First-principles data

Crystal	Space group	System	Theory	Remark	Result	measured
hexagonal BaAgAs	#194	-	WC	-	average volume per atom 27.0 Å3/atom	volume = 27.32 Å³/atom (diffraction)
B2 ruthenium aluminide(110) surface	-	10.5 Å thick layer	r2SCAN meta-GGA	-	workfunction 4.76 eV	-
wurtzite zinc sulfide(10-10) surface	#186	6.7 Å thick layer	DFT (PBE)	-	calculated lowest direct bandgap 2.354 eV	bulk ZnS (2H, P63mc): band gap = 3.91 eV (2 K, gap at Gamma)
Ba3B6Sn2O16	P-1	-	DFT (PBE)	-	electron effective mass m* 0.74 m₀	-
LuCu4Al8	Immm	neutral Al-on-Cu antisite, 26-atom cell	DFT (PBE)	-	electronic density of states near the Fermi level (within about 0.4 eV) 0.339 states/eV per atom	-
monoclinic Pd2Au3(100) surface	#12	12.1 Å thick layer	DFT (PBEsol)	-	workfunction 5.14 eV	-
rhombohedral Cd5SSe2Te2(11-20) surface	#160	8.9 Å thick layer	PET-OMAD-S+D3(BJ) (machine-learned potential)	-	E_surf 0.48 J/m²	-
Ge2Si3	C2/m	(001) surface, 16.0 Å film, hydrogen-capped	DFT-LDA	-	ionization potential 4.62 eV	-
TiMoN2	C2/m	neutral N vacancy (next to 2 Mo and 4 Ti), 32-atom cell, from the pure elements	r2SCAN meta-GGA	doubtful: it includes the strain energy of another functional's geometry	defect formation energy 3.34 eV	-
CSi3	Pm	In substituting for Si (site 9 of 9), 1 in 18	DFT-LDA	doubtful: it includes the strain energy of another functional's geometry	substitution energy 0.59 eV	-
orthorhombic Ge2N2O(010) surface	#36	11.6 Å thick layer	DFT (PBEsol)	-	mean nearest-neighbour distance 1.777 Å; slab thickness d between the centres of the outermost atoms 10.23 Å; shortest interatomic distance d_min 1.721 Å	-
Mg4AlSb	R-3m	(11-20) surface, 9.4 Å film	DFT-LDA	doubtful	electronic density of states near the Fermi level (within about 0.2 eV) 0.136 states/eV per atom	-